DFT results

Sc2TiN3 [Immm]
functional: BLYP
remark: doubtful: it includes the strain energy of another functional's geometry
formation energy: -2.11 eV per atom

cubic Ca₆SnGeO₂ [#225]
functional: MACE-MPA-0 (machine-learned potential)
formation energy: -1.66 eV per atom

rhombohedral AlCu [#166]
functional: MACE-MPA-0 (machine-learned potential)
formation energy: -0.13 eV per atom
lab value: AlCu (C2/m): formation enthalpy -9.8 kcal/mol (298 K)

tetragonal Bi₂O₂Se [#139]
functional: MACE-MPA-0+D3(BJ) (machine-learned potential)
formation energy: -1.20 eV per atom
lab value: formation enthalpy -437.7 kJ/mol, or -0.9072 eV/atom (298 K, temperature dependence of measured decomposition pressure)